DFT results

r2SCAN+D4 gives I-AuBr in I41/amd a cell volume per atom of 28.4 Å³/atom. Measurements on it find a volume of 27.85 Å³/atom (diffraction). r2SCAN gives B2 ScMg a mass per unit volume of 2.48 g/cm³, a decomposition energy (negative if stable) of -3 meV atom⁻¹, a cohesive energy of the solid of 2.91 eV atom⁻¹ and a density of states at the Fermi level of 1.19 per eV per atom. anisotropic Eliashberg theory in PBEsol predicts that BaMg₂ in Fd3̄m has an anisotropic Eliashberg Tc of 4.6 K. r2SCAN predicts that La₆CdIn in Fm3̄m has a net magnetic moment μ of 0.00 μB/atom. a fit to the RPA's screening (on r2SCAN's bands) gives KBeSb in P6̄m2 a screening wavenumber of 1.11 Å⁻¹. HSE06 predicts that CuHgAlTe₃ in C222₁ has a formation energy per atom of -0.43 eV atom⁻¹. an independent-particle absorption spectrum (r2SCAN, shifted to HSE06's gap) predicts that K₂₂Si₁₀O₂₁ in P1 has a refractive-index anisotropy at 589 nm of 0.153, a refractive index at a wavelength of 589 nm of 2.01 and a calculated absorption onset relative to the band gap of 0.01 eV. r2SCAN predicts that Ba2BeTiO5 in Imm2 has a mass per unit volume of 5.75 g/cm³, a decomposition energy (negative if stable) of 119 meV atom⁻¹ and a cohesive energy of the solid of 6.07 eV atom⁻¹.